DFT results

When U3O8 (space group P-31m, trigonal) is calculated with BEEF-vdW, the maximum local spin moment is 1.060 Bohr magnetons. We ran B3LYP on Cs2FeSe2O6 (space group R-3m) and found that its maximum local spin moment is 3.690 Bohr magnetons. When tetragonal Sr2NiWO6 (+2% axial strain along [001] at fixed cross-section) is calculated with r²SCAN, the maximum local spin moment is 1.692 Bohr magnetons. As measured, unstrained Sr2NiWO6 (tetragonal B-site ordered double perovskite, I4/m) has an ordered moment of 1.9 μB (for Ni, 1.5 K, neutron powder diffraction). We ran HSE on AgFe2GaTe4 (space group P1) (remark: not the ground state) and found that its maximum local spin moment is 3.542 Bohr magnetons. When BaMnWO6 (space group P312) is calculated with PBEsol+SOC, the maximum local spin moment is 2.715 Bohr magnetons and the maximum absolute local orbital moment is 0.024 Bohr magnetons. When Li2EuGeS4 (space group I-42m, tetragonal) (biaxially strained by +0.75% in the (100) plane) is calculated with r²SCAN, the maximum local spin moment is 6.548 Bohr magnetons. When HfVO4 (space group P-42_1m, tetragonal) (at the lattice parameters of HfNbO4) is calculated with HSEsol, the maximum local spin moment is 1.009 Bohr magnetons. We ran HSEsol on Cr2Ga2Se5 (space group P-3m1) and found that its maximum local spin moment is 3.788 Bohr magnetons. When CuCoRhF6 (space group P312, trigonal) is calculated with r2SCANh, the maximum local spin moment is 2.778 Bohr magnetons. When MnN2S2 (space group P-3m1, trigonal) is calculated with CAM-B3LYP, the maximum local spin moment is 3.370 Bohr magnetons. When Cs3RbIr2Cl2Br10 (space group Pmm2, orthorhombic) (at p = 8 GPa) is calculated with LDA (remark: doubtful: the smearing may have much effect on the result), the maximum local spin moment is 0.001 Bohr magnetons. When CaReF6 (space group R-3, rhombohedral) (-2.4% axial strain along [0001] at fixed cross-section) is calculated with HSE, the maximum local spin moment is 2.698 Bohr magnetons and the median energy of optical excitations is 13.70 eV. We ran HSE on Sr2ZrIrO6 (space group C2/m, monoclinic) (at p = 6 GPa) and found that its maximum local spin moment is 0.574 Bohr magnetons. When CoGaB2O6 (space group R-3, rhombohedral) (AFM, alternating (0001) planes) is calculated with HSE, the maximum local spin moment is 0.000 Bohr magnetons. When HoPo (space group I4/mmm, tetragonal) (+3% biaxial strain in (001), no Poisson relaxation) is calculated with HSE03 (remark: doubtful: the cells may be in different spin or electronic states, so their differences needn't come from the stated change), the maximum local spin moment is 3.043 Bohr magnetons. When Co5Mn2 (space group C2/m, monoclinic) (at the lattice parameters of Co5Pd2) is calculated with GGA-PBEsol (remark: doubtful), the maximum local spin moment is 2.418 Bohr magnetons. We ran HSE on SmSF (space group P4/nmm, tetragonal) and found that its maximum local spin moment is 4.924 Bohr magnetons. When TlMnBr3 (space group Pm-3m, cubic) is calculated with HSE, the maximum local spin moment is 4.514 Bohr magnetons. We ran HSE on Sr2Fe2OSe2F2 (space group I4/mmm, tetragonal) (in the ferromagnetic phase) and found that its maximum local spin moment is 3.578 Bohr magnetons. When BiMn2F9 (space group P-3m1, trigonal) is calculated with optB88-vdW, the maximum local spin moment is 3.673 Bohr magnetons. When Mn3CdTeO8 (space group Fdd2) is calculated with r²SCAN, the maximum local spin moment is 4.460 Bohr magnetons. When Pt2Re2Se5Te3 (space group P3m1, trigonal) is calculated with LDA (remark: doubtful), the maximum local spin moment is 0.004 Bohr magnetons. We ran GGA-PBEsol on NbCo3 (space group Fm-3m) (on the lattice of NbCu3) and found that its maximum local spin moment is 1.600 Bohr magnetons. We ran GGA-PBEsol on CuFeO2 (space group P63/mmc) (spins up-up-down-down) and found that its maximum local spin moment is 1.016 Bohr magnetons, its relative energy ΔE (FM start = 0) is 3.991 meV per Fe atom and its near-Fermi-level density of states (DOS, window half-width ≈ 0.4 eV) is 0.628 states/eV per atom. In experiments on CuFeO2 (R-3m), the ordered moment is 4.4 μB (for Fe, by neutron diffraction).